Simulation summary

compound & space group & case & functional & result & observed \\
\hline
sinoite (disilicon dinitride oxide) & - & start: r²SCAN & GW (G0W0 from r2SCAN) & calculated E$_{gap}$ 7.6 eV & - \\
Ga$_4$As$_3$N & P$\bar{4}$3m & (331) slab & r2SCAN & surface formation energy 0.7 J/m^2 & - \\
LaRuSiN & P4/nmm & - & r2SCAN & calculated density 7.04 g/cm3; energy relative to competing phases -43 meV per atom; E$_{coh}$ per atom 6.14 eV per atom; N(E$_F$) 0.22 per eV per atom & - \\
hafnium zirconium sulfide (HfZrS$_6$) & Pm & - & optB86b-vdW & net magnetic moment μ 0.0 Bohr magnetons per atom & - \\
CsCl-type caesium iodide & Pm$\bar{3}$m & non-spin-polarized & r2SCAN & E$_f$ -1.8 eV per atom & CsI (B2, Pm-3m): formation enthalpy = -346.6 kJ/mol (298.15 K) \\
thallium niobium telluride (Tl$_3$NbTe$_4$) & I$\bar{4}$3m & - & r2SCAN+rVV10 & compression modulus 22 GPa & - \\
Sc$_2$VRe$_3$ intermetallic & R$\bar{3}$m & - & r2SCAN & degree of elongation of the equilibrium particle shape 1; ECS flatness 1.055; mean surface energy of the equilibrium morphology 2.70 J/m^2; ΔE$_f$ (5 nm particle) 0.006 eV per atom; particle sphericity from the Wulff construction 0.97 & - \\
Ca2ThHf6O16 & R-3 & - & HSE06 & calculated minimum vertical gap between the valence and conduction bands 6.01 eV; calculated E$_{gap}$ with SO coupling 5.85 eV & - \\
cubic zirconium trialuminide & - & (221) slab & r2SCAN+rVV10 & electron work function 4.2 eV & ZrAl3 (phase not stated): work function = 3.31 eV (1400 K, approximate) \\
hafnium zirconium nitride (Hf$_4$Zr$_3$N$_8$) & C2/m & - & r2SCAN & calculated density 9.83 g/cm3; energy relative to competing phases 32 meV per atom; E$_{coh}$ per atom 7.28 eV per atom; N(E$_F$) 0.21 per eV per atom & - \\
θ-copper dialuminide & I4/mcm & - & r2SCAN & compression modulus 114 GPa & bulk modulus = 113.4 GPa (4.2 K, ultrasonic pulse-echo) \\
strontium thorium phosphide (SrThP$_2$) & P6$_3$/mmc & - & r2SCAN & volume per atom 28 A^3/atom & - \\
magnesium iridium oxide (MgIrO$_4$) & P2/c & - & HSE06 & calculated minimum vertical gap between the valence and conduction bands 1.80 eV; calculated density 7.19 g/cm3; energy relative to competing phases 93 meV per atom & - \\
SeO2 & P42/mbc & - & r2SCAN+rVV10 & net magnetic moment μ 0.0 Bohr magnetons per atom & - \\
yttrium copper germanide (Y$_2$CuGe) & Amm2 & - & r2SCAN+rVV10 & degree of elongation of the equilibrium particle shape 1; ECS flatness 1.205; Wulff area fraction of the main facet family 57 %; mean surface energy of the equilibrium morphology 1.23 J/m^2; ΔE$_f$ (5 nm particle) -0.433 eV per atom; particle sphericity from the Wulff construction 0.89 & - \\
vanadia & Pmmn & - & HSE06 & calculated E$_{gap}$ 3.7 eV & band gap = 2.23 eV \\